Calculated properties

crystal; space group; case; method; remark; result; observed
Ba2TiSnO6; Pmm2; F substituting for O (site 5 of 5), 1 in 24; DFT (PBE); -; "calculated widest gap near the Fermi level 1.612 eV; calculated gap between filled and empty levels 0.000 eV"; -
Ni₂PAs; P6̄m2, no. 187; -; PET-OMat-S (machine-learned potential); without LO-TO splitting; highest zone-center phonon 301 cm-1; -
SnSi₃CGe₃; Pmm2, no. 25; -; DFT (PBEsol); -; density of states within about 0.4 eV of the Fermi level 0.187 states/eV per atom; -
nickel silicide NiSi₂; -; (111) film, ca. 9 Å thick, outermost silicon exchanged for platinum; DFT (r2SCAN); -; density of states within about 0.2 eV of the Fermi level 0.404 states/eV per atom; -
ZrCuSiAs(100); P4/nmm, no. 129; 7.3 Å thick; optB88-vdW; -; work function 4.57 eV; -
YTi2Ga4; I4/mmm; (101) surface, 8.3 Å film; DFT-LDA; -; "mean distance to the nearest neighbour 2.608 Å; distance between the film's outermost nuclei 6.461 Å; shortest distance between two atoms 2.483 Å"; -
titanium aluminum carbide TiAlC₂; R3̄m, no. 166; -; DFT (PBE); without LO-TO splitting; highest zone-center phonon 675 cm-1; -
TiIn3O6; R3; -; hybrid DFT (HSE06); -; magnetic moment 0.05 μB/atom; -
gallium aluminum arsenide Ga₄AlAs₅; Imm2, no. 44; (100) surface plane, 4.0 Å thick; DFT (PBEsol); -; ionization potential 5.33 eV; -
TaNbRu₂ intermetallic; P4/mmm, no. 123; (110) surface plane, 6.4 Å thick; DFT (PBE); -; density of states within about 0.2 eV of the Fermi level 0.880 states/eV per atom; -
2H-TaS₂; -; sheet, 1-layer-thick film; PBE+D3(BJ); -; cleavage energy 0.53 J/m2; -
aluminum indium gallium oxide AlInGa₂O₆; Cm, no. 8; -; DFT (PBE); -; formation energy -1.94 eV/atom; -
Mn3Sn; P63/mmc; -; DFT-LDA; -; largest spin moment on one atom 1.686 μB; ordered moment 3 μB (hexagonal, AB-stacked breathing kagome, for Mn, neutron diffraction)
indium aluminum antimonide InAlSb₂; P4̄m2, no. 115; neutral vacant antimony site, 32-atom cell, chemical potentials of the pure elements; DFT (PBEsol); doubtful; formation energy 2.63 eV; -
matlockite PbFCl(100); -; 8.1 Å thick; hybrid DFT (HSE06); -; ionization potential 7.42 eV; -
ScBiSSeTe; -; sheet; DFT (PBE); doubtful; hole mass (harmonic mean over directions) 0.290 m_e; -
Ni₂GeSi(010); P2₁/m, no. 11; 10.1 Å thick; DFT-LDA; doubtful: it includes the strain energy of another functional's geometry; surface energy 2.05 J/m2; -
zirconium tin sulfide ZrSn₂S₆; C2/m, no. 12; sheet, N = 2 layers; PBE+D3(BJ); -; ionization potential 6.56 eV; -
Pb₂SSe; P3m1, no. 156; neutral selenium-on-sulfur antisite, 36-atom cell, chemical potentials of the pure elements; SCAN; doubtful: it includes the strain energy of another functional's geometry; formation energy 0.03 eV; -
BiSb3Te3Se3; -; sheet; DFT (PBEsol); -; electron affinity 4.81 eV; -
hafnium tantalum niobium carbide HfTaNbC₃; Imm2, no. 44; (100) surface plane, 9.5 Å thick; DFT (PBEsol); -; density of states within about 0.2 eV of the Fermi level 0.333 states/eV per atom; -
CrSiTe₃; R3̄, no. 148; -; rVV10; -; formation energy -0.12 eV/atom; -
wurtzite CdS; P63mc; (10-10) surface, 7.2 Å film; PBE0@PBE; -; electron affinity 3.69 eV; CdS (P63mc): electron affinity 4.5 eV (n-type)
Mo2SSe2Te; P3m1; neutral Te interstitial, 24-atom cell; PBE+D3(BJ); -; largest shift of a host atom 2.829 Å; -